Computed values

compound & space group & system & functional & remark & volume per atom [A^3/atom] & measured \\
\hline
cubic Sc$_{6}$Cr$_{8}$Rh$_{7}$Ga$_{8}$ & Fm$\bar{3}$m, no. 225 & - & DFT (PBE) & - & 15.9 & - \\
hexagonal Si$_{2}$CGe & P$\bar{6}$m2, no. 187 & under 8 GPa pressure & vdW-DF-cx & - & 14.5 & - \\
wurtzite MgSe & P63mc & - & DFT (PBEsol) & - & 26.1 & - \\
tetragonal Th$_{2}$N$_{2}$Te & I4/mmm, no. 139 & - & DFT (PBEsol) & - & 21.3 & volume = 21.81 Å³/atom (diffraction) \\
SnSrTi2O6 & P4/mmm & - & DFT (PBEsol) & - & 11.9 & - \\
monoclinic SnSiGe$_{2}$ & Cm, no. 8 & - & DFT (PBEsol) & - & 24.7 & - \\
Sn2GeSi & Pmm2 & - & GFN1-xTB (tight binding) & - & 27.6 & - \\
In2AlP3 & Cc & - & MACE-MPA-0+D3(BJ) (machine-learned potential) & - & 23.9 & - \\
rhombohedral RuCo & R$\bar{3}$m, no. 166 & - & DFT (PBEsol) & not the ground state & 11.8 & - \\
NiSi2 & Fm-3m & - & DFT (LDA) & - & 12.8 & volume = 13.17 Å³/atom (diffraction) \\
tetragonal BaTiAg$_{2}$Sb$_{4}$ & P4mm, no. 99 & - & DFT (PBEsol) & - & 25.6 & - \\
tetragonal MgFe$_{2}$B$_{2}$ & I4/mmm, no. 139 & - & PET-OMat-S (machine-learned potential) & not the ground state & 10.0 & - \\
spinel CoRh$_{2}$O$_{4}$ & - & biaxial ε$_{∥}$ = -2%, (001) plane & MACE-MPA-0 (machine-learned potential) & - & 11.2 & - \\
cubic MoO$_{2}$ & Fm$\bar{3}$m, no. 225 & - & DFT (PBEsol) & - & 9.8 & MoO2 (P21/c): volume = 10.83 Å³/atom (diffraction) \\
Cd5ZnO6 & P2/m & - & PET-OMat-S (machine-learned potential) & - & 13.1 & - \\
hexagonal TaMoN$_{2}$ & P$\bar{6}$m2, no. 187 & under 2 GPa pressure & BLYP & - & 10.9 & - \\
hexagonal BiTeCl & P6$_{3}$mc, no. 186 & +0.75% uniaxial strain parallel to [0001] & r2SCAN+D3(BJ) & - & 33.3 & - \\
cubic CdZn$_{3}$Se$_{4}$ & P$\bar{4}$3m, no. 215 & biaxial ε$_{∥}$ = +1.6%, (001) plane & Stillinger-Weber (force field) & - & 24.3 & - \\
ZnSiO3 & Ibam & - & MACE-MPA-0 (machine-learned potential) & - & 14.5 & ZnSiO3 (C2/c): volume = 11.05 Å³/atom (diffraction) \\
rhombohedral In$_{2}$S$_{3}$ & R$\bar{3}$m, no. 166 & - & DFT (LDA) & - & 21.2 & In2S3 (R-3c): volume = 21.83 Å³/atom (diffraction) \\
PdLi3 & Pm-3m & - & MACE-MPA-0 (machine-learned potential) & - & 15.0 & PdLi3 (Fm-3m): volume = 14.80 Å³/atom (diffraction) \\
Pd2Ni2GeSi3 & Pm & - & DFT (PBE) & - & 14.1 & - \\
A15 V3Pt & Pm-3n & - & SevenNet-l3i5 (machine-learned potential) & - & 14.0 & volume = 13.89 Å³/atom (diffraction) \\
full-Heusler Co$_{2}$MnGa & - & - & DFT (LDA) & - & 10.9 & - \\